Computed values

[rSCAN] half-Heusler TiPtGe: bulk modulus = 171 GPa
[PET-OMAD-S (machine-learned potential)] Ir2GaBi [P-6m2]: bulk modulus = 148 GPa
[LDA] InAlO3 [Pm-3m]: bulk modulus = 203 GPa
[PBE+D3(BJ)] cadmoselite (CdSe): bulk modulus = 51 GPa [lab value: bulk modulus 53 GPa (wurtzite)]
[EAM (force field)] Fe3Co2Ni [P-3m1]: bulk modulus = 168 GPa
[r2SCAN] NiSe [P42/mmc]: bulk modulus = 94 GPa
[PBEsol] Mo [Im-3m]: bulk modulus = 278 GPa [lab value: bulk modulus 259 GPa (polycrystal, 97.3% dense, ultrasonic interferometry with X-ray diffraction to 12 GPa)]
[MACE-MPA-0 (machine-learned potential)] ZrMoN2 [R-3m]: bulk modulus = 225 GPa
[PET-OMAD-S (machine-learned potential)] MgSiAs2 [Pna21]: bulk modulus = 59 GPa
[PBEsol] ordered AlAs0.5Sb0.5 [P-4m2]: bulk modulus = 62 GPa
[PET-OMAD-S (machine-learned potential)] rock-salt TiN [Fm-3m]: bulk modulus = 284 GPa [lab value: bulk modulus 318 GPa (rock-salt)]
[MACE-MPA-0 (machine-learned potential)] RuCoSn2 [P6/mmm]: bulk modulus = 138 GPa
[PBEsol] LiPtIn2 [Fm-3m]: bulk modulus = 99 GPa
[EAM (force field)] FeCoPtNi [Pmmm]: bulk modulus = 185 GPa
[MACE-MPA-0 (machine-learned potential)] ScLa2InO6 [R3]: bulk modulus = 99 GPa
[PBE] rock-salt NbC: bulk modulus = 302 GPa [lab value: bulk modulus 300 GPa (ultrasonic)]